Compound  Space group  System  Theory  Remark  Result  experimental value
Lu₄HfZrN₆  C2/m, no. 12  -  PBEsol  -  V/N 12.4 Å³/atom  -
Ta5NbC4  P4/m  at 3 GPa  PBEsol  -  D(E) averaged from about 0.2 eV below to about 0.2 eV above EF 0.409 states/eV per atom  -
Ga₂PN  P4/mmm, no. 123  +2.4% biaxial strain in (001), no Poisson relaxation  OFR2  -  D(E) averaged from about 0.2 eV below to about 0.2 eV above EF 0.480 states/eV per atom; average band velocity magnitude at EF 5.016 10⁵ m/s; strain energy Es 12.56 meV atom⁻¹; mean in-plane stress (negative in compression) 6.288 GPa  -
PdPtAg10  C2/m  -  HSE06  -  D(E) averaged from about 0.4 eV below to about 0.4 eV above EF 0.221 states/eV per atom; highest Gamma-point phonon wavenumber of the calculated cell 171.1 cm⁻¹; enthalpy of mixing ΔH_mix from the Cmmm end members PdAg₅ and PtAg₅ -2.521 meV atom⁻¹  -
fergusonite LaNbO₄  -  -  RS-DDH  -  calculated bandgap 5.94 eV  band gap = 4.35 eV (monoclinic fergusonite, powder, UV-vis diffuse reflectance)
Pt2AgB  P-3m1  -  HSE06  -  calculated bandgap 0.00 eV  -
Ag₂RaSiS₄  I-42m, no. 121  -  r2SCAN  -  static k value 9.9  -
Ru₂Co₂Ni  P2/m, no. 10  -  MACE-MPA-0 (machine-learned potential)  -  S-wave velocity of the polycrystalline material 3.575 km/s; ΘD (elastic) 511.2 K  -
Rh2PdAuNi4Ge4  I4mm  +1.6% biaxial strain in the (001) plane  HSE06  -  calculated bandgap 0.00 eV  -
Sr2TaNbO7  Cm  -  r2SCAN  -  min. optical phonon freq. at Γ (imag. as negative) 80.22 cm⁻¹; average high-frequency dielectric constant 3.156; static refractive index n(0) averaged over directions 1.776  -
BaSr₂CaS₄  Cmmm, no. 65  -  LDA  -  direction-averaged hole mass mh (harmonic mean) 0.515 m0; enthalpy of mixing ΔH_mix from the Cmmm end members Sr₃CaS₄ and Ba₃CaS₄ -4.331 meV atom⁻¹  -
MgZn₄S₃Te₂  Imm2, no. 44  -  PBEsol  without LO-TO splitting  maximum zone-center phonon frequency (no LO-TO splitting) 350 cm⁻¹  -